Q: What does SevenNet-l3i5 (machine-learned potential) give for MnVAsSb (P3m1)?
A: The Hill-averaged shear modulus GH is 30.15 GPa, the polycrystalline Young's modulus (Hill) is 80.89 GPa, the stiffness matrix element C11 is 104.3 GPa, the stiffness matrix element C12 is 63.41 GPa, the stiffness matrix element C13 is 78.35 GPa and the stiffness matrix element C33 is 130.7 GPa.

Task: estimate the PET-OMat-S (machine-learned potential) result for intermetallic Mn6GaSn (P-6m2, #187) (remark: not the ground state).
Answer: Hill-averaged shear modulus GH 48.77 GPa, polycrystalline Young's modulus (Hill) 121.5 GPa, stiffness matrix element C11 141.6 GPa, stiffness matrix element C12 61.85 GPa, stiffness matrix element C13 35.95 GPa and stiffness matrix element C33 167.1 GPa

Task: estimate the PET-OMat-S (machine-learned potential) result for the platinum cobalt tin sulfide PtCo3SnS2 (R-3m, #166).
Answer: Hill-averaged shear modulus GH 48.19 GPa, polycrystalline Young's modulus (Hill) 124.6 GPa, stiffness matrix element C11 150.7 GPa, stiffness matrix element C12 52.21 GPa, stiffness matrix element C13 76.99 GPa and stiffness matrix element C33 211.4 GPa

Task: estimate the DFT-PBEsol result for Sn3CO8 (C2, #5).
Answer: Hill-averaged shear modulus GH 43.49 GPa and polycrystalline Young's modulus (Hill) 115.8 GPa

Task: estimate the MACE-MPA-0+D3(BJ) (machine-learned potential) result for Sc2InGaO6 (P-6m2).
Answer: Hill-averaged shear modulus GH 62.81 GPa, polycrystalline Young's modulus (Hill) 167.5 GPa, stiffness matrix element C11 254.2 GPa, stiffness matrix element C12 160.7 GPa, stiffness matrix element C13 114.1 GPa and stiffness matrix element C33 230.6 GPa

Task: estimate the PET-OMat-S (machine-learned potential) result for Ti2MgP2Cl2 (Cm, #8).
Answer: Hill-averaged shear modulus GH 21.59 GPa, polycrystalline Young's modulus (Hill) 55.20 GPa, Poisson's ratio νH in the Hill approximation 0.278, longitudinal sound velocity vl (polycrystalline) 4.801 km/s, polycrystalline shear wave velocity 2.661 km/s and θD from the mean sound velocity 326.9 K

Q: What does DFT-PBE give for SnGe (F-43m)?
A: The Hill-averaged shear modulus GH is 28.91 GPa, the polycrystalline Young's modulus (Hill) is 71.77 GPa, the ΔE relative to P3m1 is -51.65 meV/atom, the Poisson's ratio νH in the Hill approximation is 0.241, the Vickers hardness HV from an empirical formula is 4.366 GPa and the longitudinal sound velocity vl (polycrystalline) is 3.993 km/s.

Q: What does DFT (LDA) give for the calcium titanium tin oxide Ca2TiSnO6 (P4/mmm, #123)?
A: The Hill-averaged shear modulus GH is 99.90 GPa, the polycrystalline Young's modulus (Hill) is 254.9 GPa, the stiffness matrix element C11 is 320.1 GPa, the stiffness matrix element C12 is 153.2 GPa and the stiffness matrix element C13 is 99.27 GPa.

Q: What does DFT-PBEsol give for trigonal Te (P3121, #152) (remark: doubtful)?
A: The Hill-averaged shear modulus GH is 23.47 GPa, the polycrystalline Young's modulus (Hill) is 58.00 GPa, the stiffness matrix element C11 is 53.83 GPa, the stiffness matrix element C12 is 13.10 GPa, the stiffness matrix element C13 is 33.74 GPa and the stiffness matrix element C33 is 88.36 GPa.
Experiment gives it a shear modulus of 15.5 GPa (trigonal, polycrystal, 293 K), a Young's modulus of 41.369 GPa, a C11 of 32.8 GPa (trigonal, adiabatic), a C12 of 8.45 GPa (single crystal), a C13 of 25.7 GPa (trigonal, single crystal, 298 K) and a C33 of 70.8 GPa (single crystal).

Q: What does SevenNet-0 (machine-learned potential) give for YAlO3 (Imma)?
A: The Hill-averaged shear modulus GH is 86.58 GPa, the polycrystalline Young's modulus (Hill) is 224.2 GPa, the Poisson's ratio νH in the Hill approximation is 0.295, the longitudinal sound velocity vl (polycrystalline) is 7.553 km/s, the polycrystalline shear wave velocity is 4.075 km/s and the θD from the mean sound velocity is 619.6 K.
As measured, YAlO3 (Pnma) has a longitudinal speed of sound of 8.127 km/s (isotropic value from measured K). As measured, YAlO3 (perovskite structure, Pnma) has a transverse speed of sound of 4.57 km/s (polycrystal).

Q: What does MACE-MPA-0 (machine-learned potential) give for the chromium titanium hafnium nitride CrTi2HfN4 (Pmmm, #47)?
A: The Hill-averaged shear modulus GH is 101.9 GPa, the polycrystalline Young's modulus (Hill) is 262.9 GPa, the Poisson's ratio νH in the Hill approximation is 0.290, the longitudinal sound velocity vl (polycrystalline) is 6.534 km/s, the polycrystalline shear wave velocity is 3.555 km/s and the θD from the mean sound velocity is 551.0 K.

Task: estimate the GFN1-xTB (tight binding) result for BN (P-6m2).
Answer: Hill-averaged shear modulus GH 78.57 GPa, polycrystalline Young's modulus (Hill) 195.0 GPa, stiffness matrix element C11 836.7 GPa, stiffness matrix element C12 238.6 GPa, stiffness matrix element C13 0.99 GPa and stiffness matrix element C33 10.42 GPa
Experiment gives BN (cubic (c-BN), F-43m) a shear modulus of 405 GPa. Experiment gives BN (hexagonal, P63/mmc) a Young's modulus of 33.78 GPa (ceramic, 298 K, hot-pressed, perpendicular to pressing).

Task: estimate the DFT (LDA) result for SnGeS2 (Pmn21).
Answer: Hill-averaged shear modulus GH 29.12 GPa, polycrystalline Young's modulus (Hill) 72.25 GPa and Poisson's ratio νH in the Hill approximation 0.241

Task: estimate the rigid-ion Morse (force field) result for the barium strontium zirconium oxide BaSrZr2O6 (R3m, #160) (remark: doubtful).
Answer: Hill-averaged shear modulus GH 102.8 GPa, polycrystalline Young's modulus (Hill) 259.2 GPa, Poisson's ratio νH in the Hill approximation 0.261, longitudinal sound velocity vl (polycrystalline) 7.449 km/s, polycrystalline shear wave velocity 4.234 km/s and θD from the mean sound velocity 573.6 K

Task: estimate the vdW-DF2 result for the cesium sodium yttrium chloride Cs2NaYCl6 (Fm-3m, #225).
Answer: Hill-averaged shear modulus GH 12.87 GPa, polycrystalline Young's modulus (Hill) 32.72 GPa, stiffness matrix element C11 45.60 GPa, stiffness matrix element C12 12.93 GPa and stiffness matrix element C44 10.97 GPa

Q: What does SevenNet-l3i5 (machine-learned potential) give for the lanthanum yttrium scandium oxide La2YScO6 (Pm, #6)?
A: The Hill-averaged shear modulus GH is 22.92 GPa and the polycrystalline Young's modulus (Hill) is 59.59 GPa.